DFT results

* InS, tin-on-indium substitution in a sheet, 1 in every 18 substituted: MACE-MPA-0 (machine-learned potential) substitution energy 0.41 eV
* InGaAl4P6 (P3m1), neutral Al vacancy (site 2 of 4), 36-atom cell: GGA-PBEsol (remark: doubtful: the cell isn't fully relaxed) net spin moment of the cell 0.975 μB, largest spin moment on one atom 0.151 μB
* GaLaNi<sub>2</sub>, (10-10) thin film, ≈11-Å-thick layer, indices in the ordered crystal's lattice basis: HSE work function 3.38 eV
* Gd2SCl4 (C2/c), (001) surface, 6.8 Å film: GGA-PBEsol electron affinity 4.02 eV
* Rb2PdHg2Cl8 (C2/m): HSE lattice constant a 11.66 Å, lattice constant b 7.049 Å, lattice constant c 10.26 Å [observed: a = 11.462 Å (on the paper's own axes)]
* Al<sub>3</sub>CoNi<sub>3</sub>Pt (P4mm): r²SCAN density of states within about 0.4 eV of the Fermi level 0.658 states/eV per atom
* Br<sub>3</sub>ClMgRb<sub>2</sub> (Immm), (100) slab, d<sub>slab</sub> = 7.5 Å: HSE electron affinity 1.79 eV
* CTaTi (R3m): PBEsol+DMFT largest lasting moment of a d shell in the paramagnet 0.098 μB, largest instantaneous moment of a d shell 1.558 μB